{"formula": "AlGaIn2N6Sc2", "sg": "No. 25", "case": "1/1 SL", "xc": "WC", "directionally averaged hole effective mass (harmonic mean) [m_e]": 0.476}
{"formula": "ordered In0.5Ga0.5Se", "case": "two-dimensional (2D) nanosheet, double layer, interlayer rotation 180°, Se–Se eclipsed across the interface", "xc": "PBE+D3", "calculated lowest direct band-gap energy E_dir [eV]": 1.267}
{"formula": "Ga2Sr", "sg": "No. 141", "xc": "r2SCAN", "density of states N(E) averaged over approximately E_F ± 0.4 eV [states/eV per atom]": 0.515}
{"formula": "AsI2S2Sb", "sg": "No. 11", "case": "4/4 SL", "xc": "GLLB-SC", "calculated band gap [eV]": 2.45}
{"formula": "FeMo", "sg": "No. 129", "case": "2/2 SL", "xc": "PBE", "remark": "not the ground state", "direction-averaged ρλ [10⁻¹⁶ Ω m²]": 7.730, "product of resistivity and electron mean free path in the ab plane [10⁻¹⁶ Ω m²]": 7.726, "(ρλ)_c [10⁻¹⁶ Ω m²]": 7.736}
{"formula": "hcp Sc", "sg": "P63/mmc", "xc": "MACE-MPA-0 (machine-learned potential)", "atomic volume [Å³ per atom]": 24.3, "experiment": "volume = 24.97 Å³/atom (diffraction)"}
{"formula": "CdHgS3Zn", "sg": "No. 156", "xc": "PBEsol", "electron effective mass [m_e]": 0.07}
{"formula": "WSeS", "sg": "P-6m2", "case": "2 + 2 superlattice", "xc": "GLLB-SC", "directionally averaged hole effective mass (harmonic mean) [m_e]": 0.730}
{"formula": "CCr2N3Ti2", "sg": "No. 65", "case": "1/1 SL", "xc": "revTPSS", "remark": "doubtful: it includes the strain energy of another functional's geometry", "formation energy per atom [eV atom⁻¹]": -0.96}
{"formula": "InTe", "case": "two-dimensional (2D) nanosheet, double layer, interlayer rotation 180°, Te–Te eclipsed across the interface", "xc": "r2SCAN+rVV10", "electron affinity χ [eV]": 3.87}
{"formula": "FNbO2", "sg": "No. 123", "xc": "SevenNet-l3i5 (machine-learned potential)", "atomic volume [Å³ per atom]": 15.9}
{"formula": "ordered Ta0.5Nb0.5C", "sg": "No. 187", "xc": "LDA", "remark": "doubtful: it includes the strain energy of another functional's geometry", "formation energy per atom [eV atom⁻¹]": -0.42}
{"formula": "PtSTe", "sg": "No. 156", "xc": "PBE+D3(BJ)", "ρ_calc [g/cc]": 9.765, "mean NN distance [Å]": 2.543, "cell parameter a [Å]": 3.838, "c-axis lattice parameter [Å]": 4.730, "average distance between S and its 3 nearest neighbours [Å]": 2.498}
{"formula": "Se2SnZn", "sg": "No. 6", "xc": "PBEsol", "cell parameter a [Å]": 4.037, "cell length b [Å]": 4.122, "c-axis lattice parameter [Å]": 6.455, "ρ_calc [g/cc]": 5.529, "mean NN distance [Å]": 2.529, "angle β between the conventional lattice vectors a and c [deg]": 107.0}
{"formula": "anti-La2O3-type Mg3Sb2", "xc": "PBEsol", "atomic volume [Å³ per atom]": 25.8, "experiment": "volume = 26.18 Å³/atom (diffraction)"}
{"formula": "PbBr2", "case": "sheet, two layers, parallel, Br over Br", "xc": "rev-vdW-DF2", "ionisation energy [eV]": 7.09}